Simulation summary

According to mTASK, LiTaO2 (lithium tantalum oxide) (P6_3/mmc, hexagonal) has a calculated band gap of 2.4 eV.
According to GGA-PBEsol, manganese distannide (I4/mcm, tetragonal) (magnetic configuration: parallel) has a calculated band gap of 0.0 eV.
Measurements on unstrained MgSiAs2 (I-42d) find a band gap of 1.83 eV. According to CAM-B3LYP, chalcopyrite MgSiAs2 (I-42d) (+2.25% shear strain between [100] and [001]) has a calculated band gap of 4.4 eV.
According to HSE06+D3(BJ), BiSF (P3m1) has a calculated band gap of 2.1 eV.
According to rev-vdW-DF2, CN6O (Pnma, orthorhombic) (+2.25% biaxial strain parallel to (001)) has a calculated band gap of 3.5 eV.
According to rMS-RPBEl, C4H20B4Cl2N2O6 (P-1, triclinic) (under uniaxial strain of +1.6% in the [010] direction) has a calculated band gap of 4.2 eV.
At the HSE03 level, intermetallic Nb4W5 (I4/mmm, tetragonal) (under uniaxial strain of +2.4% in the [110] direction) shows a calculated band gap of 0.0 eV.
According to HSE06+D3, C8H20AuF6N4P (C2/m) (at 1 GPa) has a calculated band gap of 4.7 eV.
At the HSE level, SrCa3Po4 (Pm-3m, cubic) shows a calculated band gap of 2.2 eV.
According to TM, Hf4ZrTi3O4 (hafnium zirconium titanium oxide) (Cm, monoclinic) (+0.8% biaxial strain parallel to (010)) has a calculated band gap of 0.0 eV.
According to rev-vdW-DF2, PtVMoS6 (platinum vanadium molybdenum sulfide) (Cm, monoclinic) (under an applied pressure of 1 GPa) has a calculated band gap of 0.0 eV.
At the TPSS level, PtTl2F6 (platinum thallium fluoride) (P-3m1, trigonal) (under uniaxial strain of +1.5% in the [1-100] direction) shows a calculated band gap of 2.4 eV.